According to PBE, Ti3Hf2C2N3 in Imm2 has an average volume per atom of 11 Å^3/atom.
According to EAM (force field), B2 AuMg in #221 (at 5 gigapascals) has an average volume per atom of 18 Å^3/atom. When AuMg (Pm-3m) at ambient pressure is measured, the volume is 17.31 Å³/atom (diffraction).
At the GFN1-xTB (tight binding) level, fluorite-type CoSi2 in Fm-3m shows an average volume per atom of 14 Å^3/atom. Measurements on CoSi2 (Fm-3m) find a volume of 12.87 Å³/atom (diffraction).
According to PBE, intermetallic Mo5Ag in #10 has an average volume per atom of 16 Å^3/atom.
According to PBEsol, intermetallic Co3NiIn2 in #38 has an average volume per atom of 13 Å^3/atom.
At the r2SCAN level, AlIn2P2As in #156 shows an average volume per atom of 25 Å^3/atom.
According to PET-OMat-S (machine-learned potential), intermetallic MnFe2Pt2Ni7 in #47 (uniaxial strain ε = +2% along [001]) has an average volume per atom of 12 Å^3/atom.
According to MACE-MPA-0+D3(BJ) (machine-learned potential), NbS2Cl2 in #12 (uniaxial strain ε = -1.6% along [100]) has an average volume per atom of 22 Å^3/atom. As measured, unstrained NbS2Cl2 (C2/m) has a volume of 21.90 Å³/atom (diffraction).
At the PBE level, ZrWNi in Imma (spins alternating (110) planes) shows an average volume per atom of 16 Å^3/atom.
According to PET-MAD-S 1.6 (machine-learned potential), Sn2Ge3Te5 in #8 (ε_biax = +2.4% in the (001) plane) has an average volume per atom of 30 Å^3/atom.
According to PET-OMat-S (machine-learned potential), Fe in Fm-3m has an average volume per atom of 10 Å^3/atom. In the lab, Fe (Fm-3m) shows a volume of 11.58 Å³/atom (diffraction).
At the LDA level, SiO2 in P6222 shows an average volume per atom of 13 Å^3/atom. Experiment gives it a volume of 13.23 Å³/atom (diffraction).
According to PBE, copper gallium oxide (CuGaO2) in #156 has an average volume per atom of 12 Å^3/atom. In experiments on CuGaO2 (R-3m), the volume is 11.32 Å³/atom (diffraction).
At the PBEsol level, NiO in R-3m shows an average volume per atom of 9 Å^3/atom. Measurements on NiO (Fm-3m) find a volume of 9.12 Å³/atom (diffraction).
At the PBEsol level, A15 V3Si shows an average volume per atom of 13 Å^3/atom. Experiment gives V3Si (Pm-3n) a volume of 13.24 Å³/atom (diffraction).
According to PET-MAD-S 1.6 (machine-learned potential), KAgGeS3 in P21 has an average volume per atom of 25 Å^3/atom.
At the PBEsol level, fcc Nb shows an average volume per atom of 18 Å^3/atom. As measured, Nb (Im-3m) has a volume of 17.98 Å³/atom (diffraction).
According to rSCAN, platinum titanium silicide (Pt6TiSi2) in #174 (ε_biax = -2% in the (0001) plane) has an average volume per atom of 15 Å^3/atom.
At the PBEsol level, AgLi5O2S in #123 (uniaxial strain ε = +1.5% along [100]) shows an average volume per atom of 13 Å^3/atom.
According to PBE, AlFeNSb in #156 has an average volume per atom of 16 Å^3/atom.
At the PBEsol level, intermetallic HfZrAu2Al2 in #189 shows an average volume per atom of 18 Å^3/atom.
At the MACE-MPA-0 (machine-learned potential) level, HfSi4C5 in I-4 shows an average volume per atom of 12 Å^3/atom.
At the PBE+D3(BJ) level, W4SSe7 in #156 (ε_biax = -1% in the (0001) plane) shows an average volume per atom of 19 Å^3/atom.
According to PBE+D3(BJ), BiSbTe3 in Cm has an average volume per atom of 33 Å^3/atom.